DFT results

Within HSE06@PBE, vacancy-ordered double perovskite Cs₂SnCl₆ (at a pressure of 4.5 GPa) is found to have a calculated min. direct gap of 3.597 eV. When Cs2SnCl6 (cubic vacancy-ordered perovskite, Fm-3m) at ambient pressure is measured, the optical gap is 4.4 eV (powder, optical absorption).

Within GGA-PBEsol, tetragonal ordered In₀.₂₅Al₀.₇₅P (space group I4̄2m) is found to have a C13 of 63.04 GPa, a C33 of 118.4 GPa, a C44 of 54.87 GPa, a Poisson's ratio (Voigt–Reuss–Hill average) of 0.281, a hardness (Vickers, empirical estimate) of 6.339 GPa and a polycrystalline longitudinal sound velocity of 6.687 km s⁻¹.

rhombohedral CuAlSe₂ (space group R3̄m) was studied in GGA-PBEsol, where its C33 equals 251.9 GPa, its C44 equals 3.46 GPa and its Poisson's ratio (Voigt–Reuss–Hill average) equals 0.379.

Within GGA-PBEsol, Mg4AgAu3 (space group Im-3m) is found to have an atomic volume of 17 Å³ per atom.

Within GGA-PBEsol, NbSiC2 (space group P3m1) (remark: doubtful: the average over energy may be far from the value at the Fermi level itself, and can even change the other way) is found to have a density of electronic states g(E) within roughly 0.2 eV on either side of the Fermi level of 0.385 states/eV per atom.

Within PET-OMAD-S (machine-learned potential), KI (space group Fm-3m) is found to have an atomic volume of 43 Å³ per atom. Measurements on it find a volume of 43.78 Å³/atom (diffraction).

Within PET-OMAD-S (machine-learned potential), cubic AuSn₃ (space group Pm3̄m) is found to have an atomic volume of 24 Å³ per atom.

Within GGA-PBEsol, tetragonal Na₂Zn (space group I4/mcm) (remark: doubtful) is found to have an electron-phonon resistivity at 300 K of 9 micro-ohm cm.

trigonal TaNbC (space group P3m1) was studied in PET-OMat-S (machine-learned potential), where its GH equals 101.5 GPa, its Hill Young's modulus EH equals 264.0 GPa, its C11 equals 401.6 GPa, its C12 equals 113.8 GPa, its C13 equals 132.7 GPa and its C33 equals 419.2 GPa.

Within GGA-PBEsol, rhombohedral ordered In₀.₅Al₀.₅N (space group R3m) (+1.5% (0001) biaxial strain) is found to have an atomic volume of 13 Å³ per atom.

zincite (ZnO) (+2.25% strain applied along the [0001] axis) was studied in Tersoff (force field), where its elastic strain energy equals 2.807 meV/atom and its σ (uniaxial, tension positive) equals 3.488 GPa.

antifluorite Li₂Te (at a pressure of 3 GPa) was studied in HSE06@PBE, where its calculated Eg equals 3.0 eV.

cubic Nb₇Au (space group Im3̄m) was studied in PET-OMAD-S (machine-learned potential), where its heat of formation equals 0.0 eV per atom.

Within GGA-PBEsol, tetragonal TiSiC₂ (space group P4̄m2) is found to have a GH of 72.45 GPa, a Hill Young's modulus EH of 193.2 GPa, a C11 of 367.1 GPa, a C12 of 59.94 GPa and a C13 of 144.1 GPa.

MgHgS2 (space group P-4m2) (-2% biaxial strain in the (001) plane) was studied in GGA-PBEsol, where its elastic strain energy equals 2.922 meV/atom and its mean in-plane stress σ∥ (positive = tensile) equals -0.977 GPa.

zinc-blende CdS (+1.5% (110) biaxial strain) was studied in GGA-PBEsol, where its B0 equals 57 GPa. As measured, unstrained CdS (P63mc) has a bulk modulus of 60.7 GPa.

Pt2Ga3 (space group P-3m1) was studied in LAK, where its density of electronic states g(E) within roughly 0.2 eV on either side of the Fermi level equals 0.212 states/eV per atom.

Within PET-OMat-S+D3(BJ) (machine-learned potential), wurtzite ZnS (space group P6₃mc) (-1% (112̄0) biaxial strain) is found to have an elastic strain energy of 1.733 meV/atom and a mean in-plane stress σ∥ (positive = tensile) of -1.376 GPa.

Within PET-MAD-S 1.6 (machine-learned potential), rock-salt HfC (space group Fm-3m) (+3% shear strain between [001] and [110]) (remark: without LO-TO splitting) is found to have a highest phonon wavenumber at q = 0 (without LO–TO splitting) of 420 cm-1.

Within GGA-PBEsol, rhombohedral GaBP₂ (space group R3m) is found to have a C13 of 49.92 GPa, a C33 of 281.8 GPa, a C44 of 73.52 GPa, a Poisson's ratio (Voigt–Reuss–Hill average) of 0.208, a hardness (Vickers, empirical estimate) of 12.19 GPa and a polycrystalline longitudinal sound velocity of 7.604 km s⁻¹.

Within GGA-PBEsol, trigonal TiAl (space group P3̄m1) is found to have a product of resistivity and electron mean free path in the ab plane of 8.377 10⁻¹⁶ Ω m² and a bulk resistivity × MFP, c direction of 29.81 10⁻¹⁶ Ω m².

Within PET-OMAD-S (machine-learned potential), tetragonal NbIr (space group P4/mmm) (remark: without LO-TO splitting) is found to have a highest phonon wavenumber at q = 0 (without LO–TO splitting) of 207 cm-1.

monoclinic Na₃Y₂LuS₆ (space group C2/m) was studied in GGA-PBEsol, where its heat of formation equals -1.9 eV per atom.

fcc Ti was studied in GGA-PBEsol, where its λ equals 1.187 and its electron mean free path λ (300 K) equals 1.627 nm. In the lab, Ti (P63/mmc) shows an electron–phonon coupling constant of 0.38 (empirical, from tunnelling, Tc and specific heat).